SrCaAs4 (C2/m)
functional: r2SCAN meta-GGA
cell volume per atom: 25 Å³ per atom

Al5N3PAs (R3m, No. 160), at p = 10 GPa
functional: GGA-PBEsol
cell volume per atom: 13 Å³ per atom

rock-salt ZnS (Fm-3m, No. 225), -1.6% (001) biaxial strain
functional: r2SCAN+D3(BJ)
cell volume per atom: 16 Å³ per atom
observed: unstrained ZnS (4-layer polytype, P63mc): volume = 19.81 Å³/atom (diffraction)

TaW4TiN6 (P-6m2, No. 187)
functional: GGA-PBEsol
cell volume per atom: 10 Å³ per atom

InAl3P3Sb (Pmm2, No. 25)
functional: GGA-PBEsol
cell volume per atom: 24 Å³ per atom

Al5B2P5As2 (Imm2, No. 44)
functional: MACE-MPA-0 (machine-learned potential)
cell volume per atom: 19 Å³ per atom

Ca2OsBiO6 (R-3), -1% biaxial strain in the (0001) plane
functional: SevenNet-0 (machine-learned potential)
cell volume per atom: 14 Å³ per atom

Rh5Ni2 (I4/mmm, No. 139), at p = 8 GPa
functional: GGA-PBEsol
cell volume per atom: 12 Å³ per atom

Y8Te3 (C2/m, No. 12)
functional: r2SCAN meta-GGA
cell volume per atom: 30 Å³ per atom

1T-TiTe2 (P-3m1, No. 164), -2% (11-20) biaxial strain
functional: rVV10
cell volume per atom: 27 Å³ per atom
observed: unstrained TiTe2 (P-3m1): volume = 26.76 Å³/atom (diffraction)

MnFeCo2Ni (Fmm2, No. 42), -1.2% (001) biaxial strain
functional: SevenNet-0 (machine-learned potential)
remark: doubtful: it relaxed to a cell whose proportions differ from the given one's by over 8%
cell volume per atom: 11 Å³ per atom

Mg5Pt3 (Cmmm, No. 65)
functional: PET-MAD-S 1.6 (machine-learned potential)
cell volume per atom: 16 Å³ per atom